r2SCAN+rVV10 gives C12H20CoN10O6 (P-1) an average Bader volume per Co atom of 9.2 Å3, an average Bader volume per C atom of 9.7 Å3, an average Bader volume per O atom of 17.5 Å3, an average Bader volume per N atom of 13.7 Å3 and an average Bader volume per H atom of 3.4 Å3.
DFT (r2SCAN) predicts that orthorhombic Y₂CoRhZn (#44) has a Θ_CW of -32 K.
HSE06+SOC gives tetragonal Sr₂CaPN (#123) an undoped a-axis Seebeck coefficient at 600 K of -304 uV/K, an undoped a-axis Seebeck coefficient at 900 K of -189 uV/K, an intrinsic Seebeck coefficient along the c axis at 600 K of -48 uV/K and an intrinsic Seebeck coefficient along the c axis at 900 K of -29 uV/K.
DFT (r2SCAN) gives interstitial chlorine in a-O₀.₆La₀.₂Al₀.₂ (mean across sites) (remark: the same calculation in HSE06 failed its lab check; a learned potential made the glass) a (0/-) level relative to the valence band maximum of 0.34 eV.
revTPSS predicts that monoclinic NaSb (#14) has a ΔH_f of -0.38 eV atom⁻¹. In experiments on NaSb (P21/c), the formation enthalpy is -66.2 kJ/mol (at 298 K).
DFT (r2SCAN) predicts that monoclinic AgScP₂O₇ (#5) has a P rms displacement from equilibrium along a, ⟨u_a²⟩^(1/2), at 298 K of 0.067 Å, an rms displacement of P along the b axis at 298 K of 0.073 Å, a P c-axis RMS displacement at 298 K of 0.067 Å, an O rms displacement from equilibrium along a, ⟨u_a²⟩^(1/2), at 298 K of 0.097 Å, an rms displacement of O along the b axis at 298 K of 0.094 Å and an O c-axis RMS displacement at 298 K of 0.097 Å.
DFT (r2SCAN) gives monoclinic InGa (#11) a distance to the convex hull of 58 meV/atom.
DFT (r2SCAN) predicts that gold-197 Mössbauer spectra of trigonal Na₂CoAuH₆ (#164) has an Au quadrupole splitting of -5.17 mm/s, a V_zz at the Au nucleus of -48.8 ×10²¹ V/m² and a gold electric field gradient (EFG) asymmetry parameter of 0.00.
DFT (r2SCAN) gives iridium-193 Mössbauer spectra of orthorhombic MgIr₂Ge (#63) an Ir quadrupole splitting of -0.76 mm/s, a V_zz at the Ir nucleus of -4.64 ×10²¹ V/m² and an iridium electric field gradient (EFG) asymmetry parameter of 0.58.
r2SCAN+SOC gives rhombohedral La₂Ni₁₅Au₂ (#166) an anisotropy constant K of 0.80 MJ/m³, a magnetocrystalline energy of 0.086 meV per magnetic atom, a μ₀H_K of 6.4 T, a dimensionless magnetic hardness (κ) of 3.19 and a theoretical limit of the magnetic energy product (BH)_max of 20 kJ/m³.
DFT (r2SCAN) predicts that the 197Au Mössbauer spectrum of Ba2MgAgAu (P4/nmm) has an Au quadrupole splitting of 0.34 mm/s, a V_zz at the Au nucleus of 3.17 ×10²¹ V/m² and a gold electric field gradient (EFG) asymmetry parameter of 0.00.
r2SCAN+rVV10 gives orthorhombic Cu₂CdSnTe₂S₂ (#42) a Cu rms displacement from equilibrium along a, ⟨u_a²⟩^(1/2), at 298 K of 0.143 Å, an rms displacement of Cu along the b axis at 298 K of 0.140 Å, a Cu c-axis RMS displacement at 298 K of 0.146 Å, a Cd rms displacement from equilibrium along a, ⟨u_a²⟩^(1/2), at 298 K of 0.135 Å, an rms displacement of Cd along the b axis at 298 K of 0.137 Å and a Cd c-axis RMS displacement at 298 K of 0.136 Å.
DFT (r2SCAN) gives iridium-193 Mössbauer spectra of trigonal PdIrSbO₆ (#163) an Ir quadrupole splitting of 0.51 mm/s, a V_zz at the Ir nucleus of 3.31 ×10²¹ V/m² and an iridium electric field gradient (EFG) asymmetry parameter of 0.00.
r2SCAN+rVV10 gives orthorhombic YF₃(010)/cubic C(110) a work of separation of 0.30 J/m^2 and a dipole potential step across the interface of 0.03 eV.
HSE06+SOC predicts that electrons in Pb3SnTe4 (Pm-3m) has a max. power factor/τ (Seebeck magnitude ≥ 100 μV/K, T = 600 K) of 14 ×10¹⁰ W/(m K² s) and a max. power factor/τ (Seebeck magnitude ≥ 100 μV/K, T = 900 K) of 33 ×10¹⁰ W/(m K² s).
DFT (r2SCAN) gives tetragonal CaPt₂Al₂ (#139) a V_zz at the Pt nucleus of -17.8 ×10²¹ V/m² and a platinum electric field gradient (EFG) asymmetry parameter of 0.00.
r2SCAN with HSE06 band edges predicts that V on Y's site in tetragonal YOF (P4/nmm) has a (-/2-) level relative to the valence band maximum of 5.62 eV, a (-/2-) level's depth below the conduction band minimum of 1.02 eV, a (2-/3-) level relative to the valence band maximum of 6.20 eV, a (2-/3-) level's depth below the conduction band minimum of 0.43 eV, a (3-/4-) level relative to the valence band maximum of 6.59 eV and a (3-/4-) level's depth below the conduction band minimum of 0.04 eV.
HSE06+SOC gives positive charge carriers (holes) in monoclinic CaBeB₂O₅ (#14) (remark: The holes are so heavy that they may hop rather than move in bands, which the calculation assumes) a maximum PF/τ at 900 K of 15 ×10¹⁰ W/(m K² s).
DFT (r2SCAN) gives orthorhombic CrNiRhPt (#47) a V_zz at the Pt nucleus of 9.67 ×10²¹ V/m² and a platinum electric field gradient (EFG) asymmetry parameter of 0.33.
DFT (r2SCAN) predicts that Y2(CN2)3 (R-3c) (at 300 K) has a Λ_median of heat-carrying phonons of 37 nm and a median lifetime of heat-carrying phonons of 12 ps.
DFT (r2SCAN) gives hexagonal Sc₃Zr₃MnTe₂ (#189) a universal anisotropic index of 0.52.
DFT (r2SCAN) predicts that iridium-193 Mössbauer spectra of tetragonal MnRhIr₂ (#139) has an Ir quadrupole splitting of 0.58 mm/s, a V_zz at the Ir nucleus of 3.78 ×10²¹ V/m² and an iridium electric field gradient (EFG) asymmetry parameter of 0.00.
r2SCAN+rVV10 with dielectric-dependent hybrid r2SCAN band edges gives cubic ZnS(110) covered by cubic SiGe(110) (remark: not checked against measurements) an electron barrier from the substrate into the film of -0.50 eV.
DFT (r2SCAN) predicts that iridium-193 Mössbauer spectra of monoclinic Y₄IrInGe₄ (#12) has an Ir quadrupole splitting of 2.37 mm/s, a V_zz at the Ir nucleus of 13.9 ×10²¹ V/m² and an iridium electric field gradient (EFG) asymmetry parameter of 0.83.